First-principles data

crystal & space group & theory & volume [Å³/atom] & observed \\
\hline
tetragonal praseodymium orthovanadate & I41/amd & r²SCAN+rVV10 & 15 & - \\
orthorhombic distrontium silicide & Pnma & r²SCAN+rVV10 & 33 & volume = 33.35 Å³/atom (diffraction) \\
InGeTe & R-3m & vdW-DF3-opt2 & 31 & - \\
Hf4C3N & C2/m & r2SCAN & 12 & - \\